We ran LDA on spinel CdIn2O4 (space group Fd-3m) and found that its mean atomic volume is 13.5 Å³/atom. In experiments on CdIn2O4 (Fd-3m), the volume is 13.75 Å³/atom (diffraction).
We ran PBEsol on tetragonal Mo5W (space group P4/mmm) and found that its room-temperature resistivity is 5.9 μΩ·cm.
When PdCd (space group Pm-3m) (on the lattice of PdIn) is calculated with optB88-vdW (remark: doubtful), the mean carrier speed at the Fermi energy is 7.604 10⁵ m/s.
When orthorhombic Be2CdSSe2 (space group Cmc2_1) is calculated with GW (G0W0@r2SCAN), the calculated minimum direct band gap is 4.008 eV.
When Mg2Zn3Se4Te (space group R3m) is calculated with PET-MAD-S 1.6 (machine-learned potential), the elastic stiffness constant C44 is 18.06 GPa, the VRH Poisson's ratio is 0.306, the longitudinal acoustic velocity (polycrystalline average) is 4.221 km s⁻¹, the aggregate shear-wave velocity V_S is 2.234 km s⁻¹ and the θ_D from elastic constants is 252.9 K.
We ran HSE06 on tetragonal CaMg6In2 (space group P4/mmm) (remark: without LO-TO splitting) and found that its highest optical phonon frequency at Γ is 244 cm-1.
When Fe3Al2Ge (space group P-3m1) is calculated with LDA, the N(E) within ~0.2 eV of E_F is 0.905 states/eV per atom, the near-E_F spin polarization is -47.29 % and the maximum atom-resolved spin moment is 0.444 μ_B.
When cubic Ba2IrNiO6 (space group Fm-3m) ((001) plane strained biaxially by +3%, remaining dimensions unchanged) is calculated with PET-OMat-S (machine-learned potential) (remark: without LO-TO splitting), the highest optical phonon frequency at Γ is 658 cm-1.
We ran HSE06 on monoclinic Cs4SeS5 (space group Cm) (cell parameters taken from Fr4SeS5) and found that its calculated minimum direct band gap is 2.326 eV.
When hexagonal Rb2Ga2SiGe (space group P-6m2) ((0001) plane strained biaxially by +3%, remaining dimensions unchanged) is calculated with MACE-MPA-0 (machine-learned potential), the strain-induced change in total energy is 15.68 meV atom⁻¹ and the ⟨σ_∥⟩ (tension positive) is 2.481 GPa.
We ran PBEsol on trigonal ZnCd5S2Te4 (space group P3m1) and found that its incompressibility is 47 GPa.
We ran PBEsol+DMFT on triclinic MoN2F4 (space group P-1) (+1.6% strain applied along the [100] axis) and found that its calculated energy gap is 1.19 eV.
We ran TPSS on rhombohedral ScCoH6 (space group R-3m) and found that its ΔH_f is -0.19 eV atom⁻¹.
When half-Heusler HfPtGe is calculated with HSE06, the calculated energy gap is 1.51 eV.
When chalcopyrite zinc tin nitride (at p = 7.5 GPa) is calculated with SevenNet-l3i5+D3(BJ) (machine-learned potential) (remark: without LO-TO splitting), the highest optical phonon frequency at Γ is 688 cm-1.
When tetragonal Ti2NbIr (space group P4_2/mmc) is calculated with SevenNet-l3i5 (machine-learned potential), the mean atomic volume is 16.4 Å³/atom.
We ran r2SCAN on rhombohedral Ga5Al2As4Sb3 (space group R3m) and found that its mean atomic volume is 25.4 Å³/atom.
We ran PET-MAD-S 1.6 (machine-learned potential) on V2PdN (space group P63/mmc) and found that its elastic stiffness constant C44 is 56.19 GPa, its VRH Poisson's ratio is 0.366, its longitudinal acoustic velocity (polycrystalline average) is 6.213 km s⁻¹, its aggregate shear-wave velocity V_S is 2.856 km s⁻¹ and its θ_D from elastic constants is 424.8 K.
We ran r2SCAN on tetragonal AgIn2SbTe2 (space group I-4m2) and found that its mean atomic volume is 34.5 Å³/atom.
We ran r2SCAN on CsRhSe2 (space group R3m) and found that its mean atomic volume is 25.7 Å³/atom.
When orthorhombic Si6C3SnGe2 (space group Fmm2) is calculated with LDA (remark: doubtful: it includes the strain energy of another functional's geometry), the ΔH_mix relative to Si2CSn (Fmm2) and Si2CGe (Fmm2) is -1.467 meV atom⁻¹.
We ran PBEsol on hexagonal LaNbSi3 (space group P6_3/mmc) and found that its elastic stiffness constant C33 is 219.3 GPa, its elastic stiffness constant C44 is 81.15 GPa, its VRH Poisson's ratio is 0.226, its longitudinal acoustic velocity (polycrystalline average) is 6.528 km s⁻¹, its aggregate shear-wave velocity V_S is 3.885 km s⁻¹ and its θ_D from elastic constants is 480.0 K.
When In3Al2P2Sb3 (space group R3m) (+3% biaxial strain in the (0001) plane) is calculated with SevenNet-0 (machine-learned potential), the strain-induced change in total energy is 11.63 meV atom⁻¹ and the ⟨σ_∥⟩ (tension positive) is 2.001 GPa.
When triclinic Mg2Hg4Te3Se3 (space group P1) is calculated with PBEsol, the aggregate shear-wave velocity V_S is 1.407 km s⁻¹ and the θ_D from elastic constants is 150.3 K.